formula	space group	case	measured	theory	remark	result
SnCrMnO4	P212121	-	-	PBE+U	-	magnetic moment per atom 0.00 μB/atom
PdFe	Pm-3m, cubic	-	Fe0.5Pd0.5 (alloy, Fm-3m): saturation moment per atom = 1.604 μB	PBE	not the ground state	magnetic moment per atom 1.71 μB/atom
TaNbRu5Rh	Pmm2	-	-	PBE	-	density 12.42 g/cm3; average nearest-neighbor distance 2.743 angstrom; unit-cell parameter a 3.891 angstrom; length of lattice vector b 3.908 angstrom; unit-cell parameter c 7.758 angstrom; ⟨d_NN⟩ (Rh site, 12-fold coordination) 2.755 angstrom
Hf2NbMoN4	P-6m2, hexagonal	-	-	PET-OMAD-S (machine-learned potential)	-	enthalpy of formation -1.35 eV/atom
MnZnTe2	Cm	+0.75% biaxial strain in the (010) plane	-	PBE	-	V/N 30.3 A^3/atom
In2AlP3	P3m1	-	-	PBEsol	-	theoretical minimum vertical band gap 1.166 eV
TiCuBi	P63/mmc	-	-	SevenNet-l3i5 (machine-learned potential)	doubtful: it relaxed to a cell whose proportions differ from the given one's by over 8%	V/N 18.5 A^3/atom
TbNi2Al3	P6/mmm, hexagonal	-	-	PBE	-	V/N 16.0 A^3/atom